First-principles data

According to rVV10, Co3CeB2 in P6/mmm has a volume per atom of 11.3 Å³ per atom. Experimentally, it has a volume of 11.23 Å³/atom (diffraction).

According to B3LYP, α-BiBO (remark: it relaxed far from the starting structure) has a static relative permittivity of 7.8. As measured, it has a static permittivity of 13.8 (α, single crystal, 298 K, eps33 component, constant stress, impedance method).

At the r2SCANh level, γ-Si3N4 in Fd-3m (on the r2SCAN structure) shows a calculated minimum direct band gap of 4.80 eV. Measurements on it find a band gap of 4.8 eV (cubic spinel, powder, soft X-ray absorption and emission spectroscopy).

At the RPBE level, alpha-lanthanum sesquisulfide shows a volume per atom of 26.0 Å³ per atom. Experiment gives it a volume of 25.78 Å³/atom (diffraction).

According to PET-MAD (a learned potential that was trained on r2SCAN), at its own relaxed structure and not DFT's, orthorhombic silver sulphate in Fddd has a volume per atom of 13.8 Å³ per atom. In the lab, it shows a volume of 13.40 Å³/atom (diffraction).

At the PBE+D3 level, anatase (titania) shows a formation energy per atom of -3.06 eV per atom. In experiments on TiO2 (I41/amd), the formation enthalpy is -939.7 kJ/mol (anatase, 298 K).

At the OFR2 level, hexagonal copper monoselenide shows a volume per atom of 19.5 Å³ per atom. Experimentally, CuSe (P63/mmc) has a volume of 19.31 Å³/atom (diffraction).

At the revTPSS level, In2SrAs2 in P6_3/mmc shows an isotropic modulus of rigidity of 28.6 GPa, an aggregate Young's modulus of 70.8 GPa, an isotropic transverse contraction ratio of 0.241, a c11 of 85.6 GPa, a c12 of 26.2 GPa and a c13 of 25.9 GPa.

According to optB86b-vdW, osmium(VIII) oxide in C2/c has a formation energy per atom of -1.06 eV per atom. In the lab, it shows a formation enthalpy of -93.6 kcal/mol (298 K).

According to LAK, CaFeSi2O6 in C2/c has an isotropic modulus of rigidity of 56.3 GPa, an aggregate Young's modulus of 146 GPa, an isotropic transverse contraction ratio of 0.300, a c11 of 224 GPa, a c12 of 93.7 GPa and a c13 of 70.2 GPa. Measurements on it find a shear modulus of 61 GPa (hedenbergite, single crystal, 298 K, isotropic aggregate value).

At the r2SCAN level, cubic perovskite potassium niobium oxide shows an isotropic modulus of rigidity of 125 GPa, an aggregate Young's modulus of 310 GPa, an isotropic transverse contraction ratio of 0.236, a c11 of 425 GPa, a c12 of 80.8 GPa and a c13 of 80.8 GPa. In experiments on it, the C11 is 255 GPa (cubic, high-temperature cubic phase) and the C12 is 80 GPa (cubic, high-temperature cubic phase).

According to PBE, rock-salt LiCl in Fm-3m has an ω_TO(Γ) of 167 cm⁻¹. When it is measured, the zone-centre TO phonon is 191 cm⁻¹ (infrared reflectivity oscillator fit).

At the B3LYP level, iseite (Mo3Mn2O8) shows a net magnetic moment μ of 0.00 μB/atom.

At the MS2 level, rock salt rubidium bromide (remark: without LO-TO splitting) shows a top zone-centre optical mode of 85 cm⁻¹. As measured, RbBr (Fm-3m) has a highest zone-centre phonon of 88 cm⁻¹ (film, far-infrared transmission).

According to PBE+D3, L12 FePd3 in Pm-3m has an a-axis lattice constant of 3.843 Å. In experiments on it, a = 3.854 Å (ordered AuCu3 type, 296 K, X-ray powder diffraction).

According to vdW-DF2, strontium magnesium fluoride in P2_1 has an a-axis lattice constant of 7.639 Å, a unit-cell edge length b of 17.239 Å, a c of 7.943 Å and a lattice parameter β of 104.96 deg.

At the HSE06 level, cubic perovskite barium tin oxide shows an electronic dielectric constant of 4.10. In experiments on BaSnO3 (Pm-3m), the electronic permittivity is 4.3 (cubic perovskite, single crystal, 300 K, spectroscopic ellipsometry).

At the HSE06+D3 level, hexagonal GaInO3 in P6_3/mmc shows a volume per atom of 11.3 Å³ per atom. In experiments on it, the volume is 11.42 Å³/atom (diffraction).

At the r2SCAN+D4 level, HgBaS2 in Pmc2_1 shows an a-axis lattice constant of 4.229 Å, a unit-cell edge length b of 14.408 Å and a c of 7.364 Å. Measurements on it find a = 4.217, b = 14.409, c = 7.335 Å (296 K, diffraction, on the paper's own axes).

According to optB86b-vdW, hexavanadium tridecaoxide in C2/m (remark: in its own antiferromagnetic order) has a net magnetic moment μ of 0.00 μB/atom.

According to LAK, scheelite-type zirconium germanate has an isotropic modulus of rigidity of 91.8 GPa, an aggregate Young's modulus of 241 GPa, an isotropic transverse contraction ratio of 0.315, a c11 of 410 GPa, a c12 of 170 GPa and a c13 of 136 GPa.

At the BEEF-vdW level, Ru3Ba4O10 in Cmce shows a volume per atom of 15.3 Å³ per atom.

According to PBEsol, harmonic, on the crystal relaxed again in that, wolframite-type magnesium tungsten oxide (remark: without LO-TO splitting) has a top zone-centre optical mode of 902 cm⁻¹. In the lab, it shows a highest zone-centre phonon of 916.8 cm⁻¹ (wolframite, single crystal, Raman scattering).

According to revTPSS, In2Ba2Se5 in Pbca has an a-axis lattice constant of 12.310 Å, a unit-cell edge length b of 13.711 Å and a c of 13.209 Å. In the lab, it shows a = 12.225, b = 13.657, c = 13.182 Å (diffraction, on the paper's own axes).

According to AM05, Bi5Ti3Cs in P6/mmm has an isotropic modulus of rigidity of 13.8 GPa, an aggregate Young's modulus of 34.5 GPa, an isotropic transverse contraction ratio of 0.252, a c11 of 84.7 GPa, a c12 of 34.6 GPa and a c13 of 9.2 GPa.

At the AM05, Reuss's bound, as under hydrostatic pressure level, cubanite (Fe2CuS3) (remark: it relaxed far from the starting structure) shows an incompressibility of 58 GPa. Measurements on it find a bulk modulus of 55.3 GPa (orthorhombic cubanite, single crystal, 300 K, single-crystal X-ray compression).

At the BEEF-vdW level, WNa3O4Cl in P4/nmm shows a calculated bandgap energy of 4.74 eV.

At the r2SCAN level, zinc blende indium(III) antimonide in F-43m shows an isotropic modulus of rigidity of 22.5 GPa, an aggregate Young's modulus of 57.6 GPa, an isotropic transverse contraction ratio of 0.279, a c11 of 63.5 GPa, a c12 of 33.5 GPa and a c13 of 33.5 GPa. Measurements on InSb (F-43m) find a shear modulus of 24.2 GPa (zincblende, isotropic polycrystal average), a Young's modulus of 61.9 GPa (zincblende, isotropic polycrystal average), a Poisson's ratio of 0.298 (isotropic average of measured elastic constants), a C11 of 66.69 GPa (zincblende) and a C12 of 36.5 GPa (cubic).

At the r2SCAN+D3 level, bcc vanadium shows a longitudinal sound velocity of 6.09 km/s, a transverse sound velocity of 2.16 km/s and a Debye temperature of 297 K. When V (Im-3m) is measured, the longitudinal speed of sound is 6000 m/s, or 6 km/s (bcc), the transverse speed of sound is 2.785 km/s (polycrystal, ultrasonic) and the Debye temperature is 380 K (calorimetric, low-temperature limit).

According to optB88-vdW, A15 trivanadium silicide in Pm-3n has an a-axis lattice constant of 4.694 Å. Experimentally, it has a = 4.721 Å (A15 (beta-W type), X-ray diffraction).

According to optB86b-vdW, inverse Heusler CoFe2Si in F-43m has a local spin moment on Fe of 2.63 μ_B and a local spin moment on Co of 1.04 μ_B.

At the r2SCAN+D3 level, ScF3 in Pm-3m shows a c33 of 262 GPa, a c44 of 18.7 GPa and a c66 of 18.7 GPa.